{"compound": "Zr4C2SbP", "space_group": "P-6m2, #187", "method": "GGA-PBEsol", "lowest q = 0 optical phonon frequency ν_opt (minus sign if imaginary) [cm^-1]": 85.98, "ρph(300 K) in the ab plane [uOhm cm]": 55.48, "ρc (phonon-limited, 300 K) [uOhm cm]": 191.7, "dimensionless electron–phonon coupling λel-ph": 0.837, "mean free path of electrons at 300 K [nm]": 2.975}
{"compound": "GaAl2N3", "space_group": "P-3m1, #164", "system": "at 4 GPa", "method": "MS2", "calculated bandgap energy [eV]": 3.4, "experimental value": "GaAl2N3 (alloy, P63mc): band gap 4.87 eV (film, optical transmittance and reflectance)"}
{"compound": "Pd3B2", "space_group": "R-3c, #167", "method": "vdW-DF-C09", "electronic density of states near the Fermi level (within about 0.2 eV) [states/eV per atom]": 0.175}
{"compound": "Cd3Zn3S2Te4", "space_group": "P3m1", "method": "Stillinger-Weber (force field)", "average volume per atom [A^3/atom]": 28}
{"compound": "MgTi2Sn", "space_group": "P4/mmm, #123", "system": "on the lattice of MgSc2Sn", "method": "r²SCAN", "remark": "doubtful: the run may have ended in a false, metastable or unconverged electronic or spin state", "electronic density of states near the Fermi level (within about 0.2 eV) [states/eV per atom]": 1.154, "avg. Fermi velocity vF [10⁵ m/s]": 2.567, "maximum spin magnetic moment on a single atom [Bohr magnetons]": 0.015}
{"compound": "CaRhO6I", "space_group": "P312, #149", "method": "rMGGAC", "calculated Eg^dir [eV]": 2.718}
{"compound": "Ga4P3As", "space_group": "Amm2, #38", "method": "PET-MAD-S 1.6 (machine-learned potential)", "enthalpy of formation [eV per atom]": -0.5}
{"compound": "GaB2As3", "space_group": "P3m1, #156", "method": "MACE-MPA-0 (machine-learned potential)", "lowest q = 0 optical phonon frequency ν_opt (minus sign if imaginary) [cm^-1]": 68.74}
{"compound": "CaScSe2", "space_group": "P4/mmm, #123", "method": "LDA", "electronic density of states near the Fermi level (within about 0.2 eV) [states/eV per atom]": 0.393, "avg. Fermi velocity vF [10⁵ m/s]": 5.911}
{"compound": "B3 ZnO", "method": "HISS", "calculated bandgap energy [eV]": 3.3, "experimental value": "band gap 3.27 eV (zinc blende)"}
{"compound": "MgCdHg3S5", "space_group": "R3m, #160", "system": "-4.5% biaxial strain in the (10-10) plane, other dimensions held", "method": "GGA-PBEsol", "energy relative to the unstrained structure [meV per atom]": 44.03, "average of the two in-plane principal stresses (tension taken as positive) [GPa]": -6.713}
{"compound": "CV2", "space_group": "P-3m1, #164", "system": "+1% uniaxial strain along [0001]", "method": "r²SCAN", "lowest q = 0 optical phonon frequency ν_opt (minus sign if imaginary) [cm^-1]": 215.8}
{"compound": "VNi", "space_group": "Pm-3m, #221", "method": "RPA@PBEsol", "remark": "doubtful: it includes the strain energy of another functional's geometry", "enthalpy of formation [eV per atom]": 0.0}
{"compound": "NaIn3As2Te2", "space_group": "P-4m2, #115", "method": "HSE06", "calculated Eg^dir [eV]": 0.949}
{"compound": "La4Zr4Bi3Pb", "space_group": "I4mm", "method": "HSE06", "enthalpy of formation [eV per atom]": -0.7}
{"compound": "Zn3S2Te", "space_group": "Imm2, #44", "method": "LDA", "average volume per atom [A^3/atom]": 21}